Within MS2, Ga2Se2Te in I41md (+0.5% equibiaxial strain in (100)) is found to have a cell volume per atom of 29.2 Å³ per atom. Measurements on unstrained Ga2Se2Te (I41md) find a volume of 28.26 Å³/atom (diffraction). Within PBEsol, In4BiS3 in I4/mmm (under 1.5 GPa) is found to have a cell volume per atom of 23.4 Å³ per atom. LuLi4 in I4/m was studied in HSE03, where its cell volume per atom equals 22.1 Å³ per atom. Ta16AgAu in C2/m was studied in r2SCAN, where its cell volume per atom equals 17.9 Å³ per atom. Within r2SCAN, Ca2CoAlO6 in C2/m is found to have a cell volume per atom of 10.0 Å³ per atom. Within vdW-DF-cx, Y4CGa2 in I4/mmm is found to have a cell volume per atom of 23.5 Å³ per atom. orthorhombic barium disilicide (+2.4% equibiaxial strain in (100)) was studied in PBEsol, where its cell volume per atom equals 28.9 Å³ per atom. Experiment gives unstrained BaSi2 (Pnma) a volume of 29.03 Å³/atom (diffraction). Within PBEsol, Cd2ZnSSe2 in Cmc21 (+1.2% uniaxial strain along [100]) is found to have a cell volume per atom of 25.0 Å³ per atom. ordered In0.6Al0.4Sb0.4As0.6 in Imm2 (+2% equibiaxial strain in (010)) was studied in N12, where its cell volume per atom equals 28.8 Å³ per atom. Mg2Co2Ga3 in C2/m (-1% equibiaxial strain in (001)) was studied in r2SCAN, where its cell volume per atom equals 15.0 Å³ per atom. Cu2SiSe2S in Cmc21 was studied in r2SCAN, where its cell volume per atom equals 19.5 Å³ per atom. Within SevenNet-0 (machine-learned potential), Ti2V3Rh in R-3m is found to have a cell volume per atom of 15.1 Å³ per atom. Within EAM (force field), Ta6W in C2/m (+1.5% equibiaxial strain in (010)) is found to have a cell volume per atom of 17.8 Å³ per atom. Ga2Al3NAs4 in R3m was studied in SevenNet-l3i5 (machine-learned potential), where its cell volume per atom equals 20.8 Å³ per atom. Within r2SCAN, Ba3Cu4Sb4 in C2/m (under 8 GPa) is found to have a cell volume per atom of 23.8 Å³ per atom. MnAl2PbO6 in R3 was studied in PBEsol (remark: not the ground state), where its cell volume per atom equals 10.2 Å³ per atom.